DFT results

With DFT (r2SCAN), we obtain for CrFe2Si3 (#65) a density of states within about 0.2 eV of the Fermi level of 0.287 states/eV per atom, a spin polarisation near the Fermi level of -6.14 %, a shear modulus (Hill average) of 108.3 GPa, a Young's modulus (Hill average) of 266.7 GPa, a largest spin moment on one atom of 1.973 μB and an orbital moment of the most magnetic element of 0.031 μB.
With hybrid DFT (HSE06), we obtain for C15 ZrCo2 (#227) (biaxial ε∥ = +1.5%, (001) plane) a lowest optical phonon at the zone centre (negative if imaginary) of 84.00 cm⁻¹.
With DFT-PBEsol, we obtain for Mn15Co (#65) (remark: doubtful) a density of 8.700 g/cm³, a mean distance to the nearest neighbour of 2.443 Å, a lattice constant a of 6.869 Å, a lattice constant b of 7.010 Å, a lattice constant c of 6.999 Å and a mean distance from the Mn site to its 8 nearest neighbours of 2.453 Å.
Calculations on Mn2NiIn3 (#123) with MACE-MPA-0 (machine-learned potential) yield a bulk modulus of 80 GPa.
Calculations on Cu2HgGeSe2Te2 (Amm2) with DFT (r2SCAN) yield a density of 6.511 g/cm³, a mean distance to the nearest neighbour of 2.510 Å, a lattice constant a of 8.496 Å, a lattice constant b of 8.497 Å and a lattice constant c of 11.49 Å.
With DFT-PBEsol, we obtain for Sr2CoB2O6 (#12) (biaxial ε∥ = -1.5%, (001) plane) a volume of 11.0 Å³ per atom.
With DFT (LDA), we obtain for Ti4PtSe10 (P-3m1) a density of states within about 0.4 eV of the Fermi level of 0.378 states/eV per atom.
With DFT-PBEsol, we obtain for BeCu2SiTeSe3 (#8) an energy relative to the P1 order with 67% unlike pairs of 30.29 meV/atom.
With DFT-PBEsol, we obtain for LaLu2TaO7 (#63) (remark: doubtful: two programs disagree under PBEsol) an extinction coefficient at 193 nm of 1.041.
With HSE06@PBE, we obtain for Ga2Al4Sb5As (#8) a calculated smallest direct gap of 1.065 eV.
With rMS-RPBEl, we obtain for a 2D slab of ordered PbSe0.5Te0.5 (remark: doubtful) an ionization potential of 4.23 eV.
Measurements on unstrained RhFe (Pm-3m) find a Young's modulus of 170 GPa (measured Young's modulus). With DFT (r2SCAN), we obtain for B2 RhFe (Pm-3m) (on the lattice of RhGa) a density of states within about 0.2 eV of the Fermi level of 0.866 states/eV per atom, a mean Fermi velocity of 3.178 10⁵ m/s, a spin polarisation near the Fermi level of -82.47 %, a shear modulus (Hill average) of 80.35 GPa, a Young's modulus (Hill average) of 212.6 GPa and an elastic constant C12 of 160.1 GPa.